K5AgO2Te [P4/mmm, tetragonal] by HSE => computed lowest direct bandgap 2.808 eV
NaDySSe [R3m, rhombohedral] by GGA-PBEsol => D_calc 5.251 g/cm3, mean nearest-neighbor separation 2.803 Å, cell parameter a 4.007 Å, unit-cell parameter c 20.23 Å, ⟨dNN⟩ (Dy site, 6-fold coordination) 2.781 Å
CoNi2 [C2/m] by MEAM (force field) => volume 11.0 Å³/atom
Nb3VPt4Si4 [Pm, monoclinic] by PET-OMat-S (machine-learned potential) => lowest optical-branch frequency at the BZ center (negative for an imaginary mode) 82.83 cm^-1
Cs8SeSTe2 [P2/m, monoclinic], lattice parameters set to Rb8SeSTe2 values by GGA-PBEsol => average electron effective mass 0.32 m_e
Hg3S2Se [I-4m2, tetragonal] by GGA-PBEsol => energy difference ΔE with respect to the P-4m2 arrangement having 22% dissimilar-atom pairs 0.668 meV atom⁻¹
Fe5Ni6Sn [C2/m, monoclinic] by GGA-PBEsol => density of states within about 0.4 eV of the Fermi energy 0.825 states/eV per atom, DOS spin polarization near EF -38.40 %, maximum atom-resolved spin moment 2.535 μ_B
CuGaSeS [P-4, tetragonal] by HSE => computed band gap 1.78 eV [experiment: CuGaSeS (I-42d): band gap = 2.08 eV (experimental value quoted from Samanta)]